First-principles data

compound  symmetry  case  theory  remark  result  experiment
PtPd3Te8  P-3m1  Fe_{Pd} center (site 2 of 2), 1 in 9  HSE06  -  substitution energy 1.74 eV  -
Cs2K2HgAs2  R-3m  V_{As}[0] center, 28-atom cell  LDA  doubtful  net spin moment of the cell 0.000 μB; largest spin moment on one atom 0.000 μB  -
InGeBr3  R-3  (10-11) surface plane, 12.2 Å film  HSE06  -  computed smallest direct gap 2.617 eV  -
BaAg3Sb2  C2/m  -  r2SCAN  -  volume 26.1 Å³/atom  -
Y2TaNbSi2  P-4m2  H_{i}[0] center, 24-atom cell  r2SCAN+SOC  -  density of states within about 0.4 eV of the Fermi level 0.623 states/eV per atom  -
Sr3Co2O4Cl2  -  thin film exposing the (101) face, about 8 Å thick, with Fe for the outermost Co  HSE06  -  largest spin moment on one atom 3.399 μB  -
NbMoS3Se  Pm  ultrathin sheet, 1 layer  HSE03  -  density of states within about 0.2 eV of the Fermi level 0.396 states/eV per atom  -
alpha-gallium oxide  R-3c  Nb_{Ga} center, 1 in 16  r2SCAN  -  lattice constant a 5.020 Å; lattice constant c 13.55 Å; mean distance from the doped site to its 6 nearest neighbours 2.116 Å; change in volume per atom 2.229 %  -
Pb4Cd2Se5Te  P-3m1  (10-10) surface plane, 3.7 Å film  PBEsol  -  surface energy 0.42 J/m2  -
Sc4P3Te  P63/mmc  V_{P}[0] center (site 1 of 2), 48-atom cell, from the pure elements  r2SCAN  -  formation energy 3.70 eV  -
PtPdSi  Pm  As substituting for Si (site 3 of 3), 1 in 12  HSE06  -  density of states within about 0.4 eV of the Fermi level 0.133 states/eV per atom  -
CaNi3Al2  P6/mmm  Ba_{Ca} center, 1 in 6  r2SCAN  -  lattice constant a 5.291 Å; lattice constant c 3.756 Å; mean distance from the doped site to its 18 nearest neighbours 3.245 Å; change in volume per atom 1.975 %  -
LiNbTe2  P63/mmc  -  HSE06  -  computed widest gap near the Fermi level 0.835 eV; computed gap between filled and empty levels 0.835 eV  -
ErCuPb  P63mc  -  r2SCAN  -  density of states within about 0.2 eV of the Fermi level 2.013 states/eV per atom; spin polarisation near the Fermi level -93.78 %; largest spin moment on one atom 2.780 μB  -
tungsten tetrachloride (WCl4)  C2/m  V_{W}[0] center, 40-atom cell, Cl-rich  r2SCAN  doubtful: it includes the strain energy of another functional's geometry  formation energy -0.81 eV  -
LiSc2NbO6  R3  Mo substituting for Nb, 1 in 4  HISS  -  computed gap between filled and empty levels 2.764 eV; net spin moment of the cell 1 μB  -
Sr2Pd3ZnAl4  P-4m2  -  r2SCAN+SOC  -  density of states within about 0.4 eV of the Fermi level 0.515 states/eV per atom  -
LaPt3B  Pm  V_{Pt}[0] center (12-fold site), 30-atom cell, from the pure elements  r2SCAN+SOC  doubtful: it includes the strain energy of another functional's geometry  formation energy 2.22 eV  -
ScSH  P-6m2  (11-20) surface plane, 8.7 Å film  HSE03  -  ionization potential 5.60 eV  -
Sr2InSbO6  P21/c  Sr_{Sb}[0] center, 40-atom cell  PBE0  -  computed gap between filled and empty levels 0.000 eV; net spin moment of the cell 3 μB; largest spin moment on one atom 0.690 μB  -
Cu3Nb2O8  P-1  -  AM05+U  not the ground state  largest spin moment on one atom 0.726 μB  ordered moment 0.69 μB (triclinic, polar helicoidal magnetic phase, powder, for Cu, 1.6 K)
SrAu2Al2  P4/nmm  (100) surface plane, 6.7 Å film  PBEsol  -  computed band gap 0.00 eV  -
ZrTe2  R-3m  sheet, 2 layers  HSE06+D3(BJ)  -  computed band gap 0.00 eV  -
neptunium triiodide (NpI3)  P63/m  -  PBEsol  not the ground state  magnetic moment 1.00 μB/atom  -